compound, symmetry, system, measured, method, remark, computed band-gap energy [eV]
ZrPbY₂O₆, "R32, no. 155", same cell size and shape as Sc₂PbZrO₆, -, PBE, -, 1.85
Zn₃Cd₃S₅Te, "P3m1, no. 156", -, -, PBE, -, 0.20
Ti₂HfSiO₈, "C2/m, no. 12", -, -, PBE, -, 1.78
hexagonal La2O3, P-3m1, "+2.25% biaxial strain in the (0001) plane, other dimensions held", "unstrained La2O3 (P-3m1): band gap = 6.0 eV (indirect, approximate)", GW (G₀W₀@PBEsol), -, 5.24
Zr₂CSe MAX phase, -, -, "band gap = 0 eV (211 MAX phase, hexagonal, metallic, no gap)", TPSS, -, 0.00
PbO, "P4/nmm, no. 129", -, "band gap = 1.9 eV (litharge (α, tetragonal))", HSE06, -, 2.00
Sn₃SeTe₂, "C2/m, no. 12", -, -, HSEsol, -, 0.00
MnRh2Ti, Fm-3m, -, -, RPBE, -, 0.00
PbTiBa₂O₆, "Fm3̄m, no. 225", -, -, PBE+U, -, 1.19
Sn₂CdAu, "P6̄m2, no. 187", "P6̄m2-type order, 50% pairs of dissimilar atoms", -, r2SCAN+D3(BJ), -, 0.00
BiMnNa, "P4/nmm, no. 129", "(110) biaxial strain, ε = -1.5%", -, PBE, -, 0.36
Al₂GaInN₄, "Cm, no. 8", "(001) biaxial strain, ε = +0.8%", -, PBE+D3(BJ), -, 1.82
Pb3ZrTi2O9, P4mm, +3% uniaxial strain along [110], -, r2SCAN0, -, 4.06
Ga₄PAs₃, "Pm, no. 6", 2 GPa, "Ga4PAs3 (alloy, F-43m): band gap = 1.72 eV (film, photoluminescence)", GW (G₀W₀@PBE), -, 1.50
GeSi₃O₈, "P2/m, no. 10", "(001) biaxial strain, ε = +1%", -, WC, -, 3.29
Al₄TeSe₂S, -, two-dimensional (2D) nanosheet, -, PBE+D4, -, 1.55
Fe2CoPd, P4mm, -, -, PBEsol, -, 0.00
Zn₂As₂O₇, "C2/m, no. 12", "(010) biaxial strain, ε = +2.4%", -, HSE06@PBE, -, 3.50
TiGe, "Fm3̄m, no. 225", -, -, r2SCAN, -, 0.00
Al₃GaAs₄, "Amm2, no. 38", [100] axis strained uniaxially by -1.5%, "unstrained Ga0.25Al0.75As (alloy, F-43m): band gap = 2.0 eV (300 K, indirect, Schottky barrier photoresponse)", r2SCAN+D3(BJ)-ATM, -, 1.55
Ag₅In₃O₄, "Cmmm, no. 65", -, -, PBE, -, 0.00
BiPb₂AsO₆, "P4/mmm, no. 123", -, -, rSCAN, -, 0.00
Cr₂WNbN₂, "P4/nmm, no. 129", -, -, PBE, -, 0.00
InScY₂N₄, "C2/m, no. 12", "under uniaxial strain of +2.4% in the [001] direction, other dimensions fixed", -, r2SCAN, -, 1.29
NiCoSi₄, "C2/m, no. 12", [001] axis strained uniaxially by +1.5%, -, PBE, -, 0.00
PtPd3Ge2Si2, Pm, +6.75% shear strain between [010] and [001], -, LDA, -, 0.00
In₃TeSeS, "Cm, no. 8", "(100) biaxial strain, ε = +2%", -, HSE06, "doubtful: the step to a band edge, which was taken from another method's bands, may not hold here", 0.99
SnHfPb₂O₆, "P4/mmm, no. 123", -, -, HSE06, -, 3.56
wurtzite MgTe, -, "(101̄0) biaxial strain, ε = +3%", "unstrained MgTe (β, wurtzite, P63mc): band gap = 3.49 eV (direct)", GW (G₀W₀@PBE), -, 3.35
SnSi₇, "P3m1, no. 156", "(0001) biaxial strain, ε = +1%", -, rev-vdW-DF2, -, 0.00
HfAl₂CaO₆, "Imm2, no. 44", same cell size and shape as SrAl₂HfO₆, -, PBE, -, 4.08
Ba3ZrTi2O9, Pmm2, "+2% uniaxial strain along [001], other dimensions held", -, HSE06, -, 3.63